Simulation summary

V₃W₅ (Im3̄m); DFT-PBEsol; DOS within ~0.2 eV of E_F 0.546 states/eV per atom; modulus of rigidity (Hill average) 116.6 GPa; E_VRH 307.4 GPa; C11 469.0 GPa; C12 186.7 GPa; C44 102.7 GPa
LaCo₂B₂ (I4/mmm), at the lattice parameters of LaTi₂B₂; OFR2; DOS within ~0.2 eV of E_F 0.867 states/eV per atom
BaAs (P6₃/mmc); optPBE-vdW; DOS within ~0.2 eV of E_F 0.821 states/eV per atom; Fermi-surface average of v_F 2.841 10⁵ m/s
Y₂As (P4/nmm); SCAN; DOS within ~0.2 eV of E_F 0.666 states/eV per atom
VCu₅ (Cmmm), at the lattice parameters of VNi₅; DFT-r2SCAN; DOS within ~0.2 eV of E_F 0.565 states/eV per atom; spin polarisation in the vicinity of the Fermi level 24.63 %; maximum local spin moment 1.840 μ_B
Pt₂CuZn (I4/mmm); TM; DOS within ~0.2 eV of E_F 0.352 states/eV per atom; Fermi-surface average of v_F 7.995 10⁵ m/s
Hf₂Pt₆B (Fm3̄m); DFT-r2SCAN; DOS within ~0.2 eV of E_F 0.912 states/eV per atom
TiW₂Ge₂ (P4/mbm); DFT-r2SCAN; DOS within ~0.2 eV of E_F 0.621 states/eV per atom
B2 TiAu; MS0; DOS within ~0.2 eV of E_F 0.682 states/eV per atom; Fermi-surface average of v_F 4.059 10⁵ m/s; spin polarisation in the vicinity of the Fermi level 12.87 %; maximum local spin moment 0.820 μ_B; vs measured: TiAu (Pmma): ordered moment 0.15 μB (for Ti, at 2 K, by neutron diffraction, on a polycrystal)
AuH (P6₃mc); WC; DOS within ~0.2 eV of E_F 0.120 states/eV per atom
TiPt₂Se₃Te₃ (P31m), +2.4% equibiaxial strain in (0001); DFT (LDA); DOS within ~0.2 eV of E_F 0.210 states/eV per atom
CrMoPt6 (P-6m2); DFT-PBEsol (remark: doubtful: two programs disagree under PBEsol); DOS within ~0.2 eV of E_F 1.195 states/eV per atom
Ca₂Rh (I4/mcm); OFR2; DOS within ~0.2 eV of E_F 0.576 states/eV per atom
Ni₂CuSn₄ (R3̄m); WC; DOS within ~0.2 eV of E_F 0.365 states/eV per atom
HfSiTe (P4/nmm); rVV10; DOS within ~0.2 eV of E_F 0.240 states/eV per atom
Hf₃Zr₂C₄N (R3m); AM05; DOS within ~0.2 eV of E_F 0.166 states/eV per atom
Ga₅N₃As₂ (I4/mmm); DFT-PBEsol; DOS within ~0.2 eV of E_F 0.297 states/eV per atom
PdAu6Sn (I4/mmm), on the lattice of PdAu6Ga; DFT-PBEsol; DOS within ~0.2 eV of E_F 0.242 states/eV per atom; modulus of rigidity (Hill average) 42.91 GPa; E_VRH 120.3 GPa; C11 240.4 GPa; C12 201.6 GPa; C13 179.5 GPa
CuCN₂ (P6₃/mmc); DFT (LDA); DOS within ~0.2 eV of E_F 0.717 states/eV per atom
FePtPdMn (I4̄m2); DFT-r2SCAN; DOS within ~0.2 eV of E_F 0.378 states/eV per atom; Fermi-surface average of v_F 4.427 10⁵ m/s; spin polarisation in the vicinity of the Fermi level 24.02 %; maximum local spin moment 3.824 μ_B
Mn₂Ge (P6₃/mmc); DFT-PBEsol; DOS within ~0.2 eV of E_F 0.942 states/eV per atom; spin polarisation in the vicinity of the Fermi level -20.02 %; maximum local spin moment 2.163 μ_B
Zr₄N₃ (Cmmm), at the lattice parameters of Ti₄N₃; DFT-HSE06; DOS within ~0.2 eV of E_F 0.330 states/eV per atom
FePt4Zn (P4/mmm), -3% biaxial strain in the (001) plane; DFT-r2SCAN; DOS within ~0.2 eV of E_F 0.468 states/eV per atom; spin polarisation in the vicinity of the Fermi level -25.21 %; maximum local spin moment 3.304 μ_B; μ_orb of the most magnetic element 0.048 μ_B; strain energy per atom 24.74 meV atom⁻¹; average of the two in-plane principal stresses (tension taken as positive) -9.907 GPa
AgSn2Se3 (Immm), -2% biaxial strain in the (001) plane; MS0; DOS within ~0.2 eV of E_F 0.328 states/eV per atom
Ni2Ag2Cu3Al3 (Cm), at 3 GPa; DFT-r2SCAN; DOS within ~0.2 eV of E_F 0.366 states/eV per atom
Y4Au2ZnGa (R-3m); DFT-r2SCAN; DOS within ~0.2 eV of E_F 0.616 states/eV per atom; modulus of rigidity (Hill average) 29.10 GPa; E_VRH 77.75 GPa; C11 128.1 GPa; C12 59.65 GPa; C13 55.68 GPa
HfTi5Ga2O2 (Amm2); vdW-DF-cx; DOS within ~0.2 eV of E_F 0.642 states/eV per atom
NbB₂ (R3̄m); OFR2; DOS within ~0.2 eV of E_F 0.123 states/eV per atom
Rh2Pt3Cu2 (R3m), at 16 GPa; rMS-RPBEl; DOS within ~0.2 eV of E_F 1.132 states/eV per atom
Sc₄NiPt₂Pd (R3̄m); DFT-r2SCAN; DOS within ~0.2 eV of E_F 0.604 states/eV per atom
Ga₃Al₂N₄P (R3m), +2.4% strain along [0001], no Poisson relaxation; DFT-PBEsol; DOS within ~0.2 eV of E_F 0.108 states/eV per atom; strain energy per atom 7.326 meV atom⁻¹; σ_uniaxial (tensile > 0) 7.464 GPa
RuGe₂ (P4/mmm), at the lattice parameters of RuSi₂; OFR2; DOS within ~0.2 eV of E_F 0.311 states/eV per atom